Computed values

A 2D sheet of Ag4BrClI2 (No. 107) (2-layer) was studied in PBE+D3(BJ) (remark: doubtful), where its IP equals 6.3 eV.
the SnSi5(010) surface (No. 44) (H-terminated 17.8 Å slab) was studied in LDA, where its IP equals 4.4 eV.
the GeSiN2O(010) surface (No. 8) (4.5-Å-thick slab) was studied in PBE+D3(BJ), where its IP equals 6.2 eV.
The (110) surface of TiO2(B) (C2/m) (10.7 Å film) was studied in PBE, where its IP equals 7.3 eV. As measured, TiO2 (P42/mnm) has an ionisation energy of 8.2 eV ((110) face).
the tetragonal γ-lithium metaaluminate(001) surface (6.3-Å-thick slab) was studied in LAK, where its IP equals 6.7 eV.
The (010) surface of CdTaVO6 (Cm) (5.5 Å film) was studied in PBEsol, where its IP equals 7.3 eV.
the Na2PtC2(11-20) surface (No. 164) (6.8-Å-thick slab) was studied in PBE, where its IP equals 3.7 eV.
Within HSE06, the (110) surface of CdZnTe2 (I-42d) (8.9 Å film) is found to have an IP of 5.7 eV.
A 2D sheet of α-germanium(II) selenide (No. 62) (2-layer) was studied in PBEsol, where its IP equals 4.6 eV. Experiment gives GeSe (orthorhombic layered, Pnma) an ionisation energy of 5.48 eV (XPS).
the rocksalt magnesium monosulfide(001) surface (15.7-Å-thick slab) was studied in HSE06@PBE, where its IP equals 6.2 eV.
Within PBE, the Li2NbBiO6(11-20) surface (No. 148) (10.4-Å-thick slab) is found to have an IP of 7.1 eV.
The (100) surface of In2GaPAs2 (Imm2) (8.4 Å film) was studied in PW91, where its IP equals 5.0 eV.
The (110) face of vacancy-ordered double perovskite cesium hexabromoplatinate(IV) (11.3-Å-thick slab) was studied in PBE0@PBE, where its IP equals 7.6 eV.
A slab cut parallel to the (11-20) plane of GaAlN2 (~8 Å thick, outermost Ga replaced by In) was studied in PBEsol, where its IP equals 5.3 eV.
the Sn2GeSi(11-20) surface (No. 156) (H-terminated 8.6 Å slab) was studied in PBE, where its IP equals 4.6 eV.
Within PBE, the GaAl3PAs3(010) surface (No. 8) (6.0-Å-thick slab) is found to have an IP of 5.4 eV.
Within PBE, the layered hexagonal aluminium nitride(11-20) surface (13.2-Å-thick slab) is found to have an IP of 4.7 eV. Experimentally, AlN (P63mc) has an ionisation energy of 9.5 eV (air-exposed epitaxial film, unchanged after sputter and anneal, synchrotron ARUPS).
Within PBEsol, the rutile-type zirconium oxide(001) surface (4.8-Å-thick slab) is found to have an IP of 4.7 eV.
The (110) surface of MgV2O6 (C2/m) (6.4 Å film) was studied in LDA, where its IP equals 7.7 eV.
Within PBE, the (11-20) surface of SnSiGe2 (R3m) (6.3 Å film, hydrogen-capped) is found to have an IP of 4.7 eV.
the 4H-germanium(0001) surface (H-terminated 13.3 Å slab) was studied in PBE, where its IP equals 4.4 eV.
Within PBEsol, the (11-20) surface of Ga5PAs4 (R3m) (4.0 Å film) is found to have an IP of 5.3 eV.
Within LDA, a 2D sheet of antimony tritelluride (No. 166) (3-layer) is found to have an IP of 4.8 eV.
A slab cut parallel to the (001) plane of hafnium dioxide (roughly 8 angstroms thick) was studied in PBEsol, where its IP equals 7.3 eV.
the Li2ClBr(110) surface (No. 123) (16.0-Å-thick slab) was studied in HSE06@PBE, where its IP equals 7.8 eV.
Within PBE+D3, the thortveitite-type indium pyrosilicate(110) surface (5.2-Å-thick slab) is found to have an IP of 7.1 eV.
the InAlN2(11-20) surface (No. 156) (6.6-Å-thick slab) was studied in HSE06@PBE, where its IP equals 6.2 eV.
Within PBE, the zincblende mercury(II) telluride(110) surface (4.6-Å-thick slab) is found to have an IP of 4.9 eV. In the lab, HgTe (F-43m) shows an ionisation energy of 5.5 eV (photoelectric threshold).
the Ag4TiS4(100) surface (No. 121) (11.8-Å-thick slab) was studied in PBEsol, where its IP equals 5.7 eV.
Within WC, the (100) surface of BaH2 (Pnma) (9.9 Å film) is found to have an IP of 4.7 eV.
Within PBE+D3, a 2D sheet of InGaSe2 (No. 160) (3-layer) (remark: doubtful) is found to have an IP of 5.7 eV.
the TlSe-type thallium indium telluride(101) surface (5.4-Å-thick slab) was studied in PW91, where its IP equals 4.8 eV.